Formula & Space group & Method & V/N [Å³ per atom] & experimental value \\
\hline
orthorhombic CdAsP & I2$_1$2$_1$2$_1$ & DFT (LDA) & 22.4 & - \\
rhombohedral titanium(III) oxide & R-3c & PBEsol+D3(BJ) & 10.0 & volume = 10.44 Å³/atom (diffraction) \\